DFT results

crystal, symmetry, case, functional, average volume per atom [A^3/atom], measured
D019 Ti₃Ga, -, -1.5% (0001) biaxial strain, DFT-PBEsol, 15.4, unstrained Ti3Ga (P63/mmc): volume = 16.54 Å³/atom (diffraction)
Ba₂TiSnO₆, P4/mmm, +3% (001) biaxial strain, PET-OMat-S (machine-learned potential), 14.5, -